[HSE06 hybrid DFT] CeGeO4 [I41/amd, no. 141]: calculated min. direct gap = 3.43 eV, ρ = 5.74 g/cc, energy above the lowest-energy combination of other phases = 14 meV/atom
[HSE06 hybrid DFT] alpha-Al4SiC4: calculated min. direct gap = 2.23 eV; vs experiment: smallest direct gap 3.2 eV (hexagonal wurtzite-type Al4SiC4, phase modulated spectroscopic ellipsometry)
[HSE06 hybrid DFT] Re3Se4Br [P21/c, no. 14]: calculated min. direct gap = 2.22 eV
[HSE06 hybrid DFT] dolomite-type SrSnB2O6 [R-3, no. 148]: calculated min. direct gap = 6.29 eV
[HSE06 hybrid DFT] Mo2NbO6 [P42/mnm, no. 136]: calculated min. direct gap = 1.01 eV
[HSE06 hybrid DFT] ordered Sn0.5Si0.5Se2 [I-4, no. 82]: calculated min. direct gap = 2.62 eV, calculated electronic band gap E_g with SOC included = 2.53 eV
[HSE06 hybrid DFT] GaAgTeSe [I212121, no. 24]: calculated min. direct gap = 1.32 eV, calculated electronic band gap E_g with SOC included = 1.13 eV
[HSE06 hybrid DFT] beta-GaO2H: calculated min. direct gap = 5.30 eV; vs experiment: GaO2H (α, orthorhombic, Pnma): optical gap 5.27 eV (direct allowed, sol-gel film on quartz annealed at 300 C, UV-VIS absorption)